{"formula": "AuLiGa", "sg": "F-43m", "case": "(110) surface, 14.9 Å film", "xc": "r2SCAN", "surface energy [J/m2]": 0.68}
{"formula": "Mg₆SiGe₂", "sg": "Immm", "xc": "PBEsol", "shear modulus (Hill average) [GPa]": 45.58, "Young's modulus (Hill average) [GPa]": 107.0, "Poisson's ratio (Hill average)": 0.173, "longitudinal speed of sound in a polycrystal [km/s]": 6.460, "transverse speed of sound in a polycrystal [km/s]": 4.062, "elastic Debye temperature [K]": 480.1}
{"formula": "Pd2TeS3", "sg": "P21", "case": "(001) surface, 18.6 Å film", "xc": "PBE", "remark": "doubtful: the cells may differ in a second way, such as a distortion that only some of them made, so their differences needn't come from the stated change", "mean distance to the nearest neighbour [Å]": 2.334, "distance between the film's outermost nuclei [Å]": 18.34, "shortest distance between two atoms [Å]": 2.076}
{"formula": "In₃PAsSb", "sg": "Cm", "case": "(010) surface, 8.9 Å film", "xc": "WC", "calculated smallest direct gap [eV]": 1.068}
{"formula": "CrNb₂CN₂", "sg": "Immm", "xc": "PBEsol", "calculated band gap [eV]": 0.00}
{"formula": "CdCuAl₄O₈", "sg": "F-43m", "xc": "PBEsol", "volume [Å³/atom]": 10.1}
{"formula": "TiGaSb", "sg": "Fdd2", "case": "(100) surface, 6.6 Å film", "xc": "PBEsol", "mean distance to the nearest neighbour [Å]": 2.665, "distance between the film's outermost nuclei [Å]": 5.617, "shortest distance between two atoms [Å]": 2.598}
{"formula": "LiFe₆Si₂Ge₂", "sg": "R3m", "xc": "LDA", "remark": "doubtful: it includes the strain energy of another functional's geometry", "energy of mixing from LiFe6Ge4 and LiFe6Si4 in the R-3m structure [meV/atom]": 8.973}
{"formula": "zinc monoxide", "case": "(10-10) surface, 5.6 Å film", "experimental value": "ionisation energy = 7.82 eV ((10-10) face)", "xc": "LDA", "ionization energy [eV]": 6.28}
{"formula": "ordered Cd₀.₂₅Zn₀.₇₅S₀.₇₅Se₀.₂₅", "sg": "Cm", "case": "point defect Sb_Se, under +1.6% of biaxial strain in the (001) plane (on the ordered crystal's own axes), 1 in 4", "xc": "PBE", "remark": "doubtful", "net spin moment of the cell [μB]": 0.111, "largest spin moment on one atom [μB]": 0.021}
{"formula": "ordered Hf₀.₅Zr₀.₅NiSn", "sg": "R3m", "xc": "PBE", "remark": "doubtful: it includes the strain energy of another functional's geometry", "formation energy [eV/atom]": -0.58}
{"formula": "Ga₂NP", "sg": "P3m1", "case": "point defect V_N⁰ (site 1 of 3), 36-atom cell", "xc": "PBEsol", "remark": "doubtful", "net spin moment of the cell [μB]": 0.165, "largest spin moment on one atom [μB]": 0.015}
{"formula": "Hf₂ZrW₂N₅", "sg": "Imm2", "xc": "r2SCAN", "density [g/cm³]": 13.31, "mean distance to the nearest neighbour [Å]": 2.193, "lattice constant a [Å]": 3.131, "lattice constant b [Å]": 4.411, "lattice constant c [Å]": 16.00, "mean distance from W to its 6 nearest neighbours [Å]": 2.212}
{"formula": "PtNiGeSi", "sg": "Pmn2₁", "xc": "PET-OMat-S (machine-learned potential)", "shear modulus (Hill average) [GPa]": 51.45, "Young's modulus (Hill average) [GPa]": 138.2}
{"formula": "rutile-type silicon(IV) oxide", "experimental value": "optical gap = 8.75 eV (single crystal, 290 K, optical absorption threshold)", "xc": "mBJ", "calculated band gap [eV]": 6.98}
{"formula": "SnPb₃O₄", "case": "freestanding sheet", "xc": "HSE06", "remark": "doubtful", "electron affinity [eV]": 2.37}
{"formula": "MoW3S8", "case": "sheet", "xc": "PBE", "mean distance to the nearest neighbour [Å]": 2.417, "height between the outermost atoms [Å]": 3.140, "lattice constant a [Å]": 6.372, "mean distance from W to its 6 nearest neighbours [Å]": 2.418, "mean distance from Mo to its 6 nearest neighbours [Å]": 2.419}
{"formula": "diboron trioxide", "sg": "R-3c", "case": "freestanding sheet, 4 layers", "xc": "r2SCAN", "electron affinity [eV]": 1.99}
{"formula": "W₂MoGe₂Si₄", "sg": "Fmm2", "case": "(100) surface, 9.2 Å film", "xc": "r2SCAN", "mean distance to the nearest neighbour [Å]": 2.537, "distance between the film's outermost nuclei [Å]": 7.307, "shortest distance between two atoms [Å]": 2.494}
{"formula": "brucite MgH₂O₂", "sg": "P-3m1", "case": "freestanding sheet, 3 layers", "xc": "optB86b-vdW", "calculated smallest direct gap [eV]": 3.014}
{"formula": "CoCuSn₂", "sg": "P-3m1", "xc": "LDA", "density of states within about 0.2 eV of the Fermi level [states/eV per atom]": 0.644, "mean Fermi velocity [10⁵ m/s]": 5.309}
{"formula": "MgAl2", "sg": "I41/amd", "case": "In substituting for Al, under +1.5% of biaxial strain in the (001) plane, 1 in 16", "xc": "PBEsol", "lattice constant a [Å]": 5.476, "lattice constant c [Å]": 7.616, "mean distance from the doped site to its 6 nearest neighbours [Å]": 2.828, "change in volume per atom [%]": 1.489}
{"formula": "rock-salt CdS", "sg": "Fm-3m", "experimental value": "CdS (wurtzite, P63mc): band gap = 2.45 eV", "xc": "HSE06@PBE", "calculated widest gap near the Fermi level [eV]": 1.115, "calculated gap between filled and empty levels [eV]": 1.115}
{"formula": "RhPd₂", "sg": "P-3m1", "case": "point defect Rh_Pd⁰, 27-atom cell", "xc": "PBE", "density of states within about 0.4 eV of the Fermi level [states/eV per atom]": 1.768}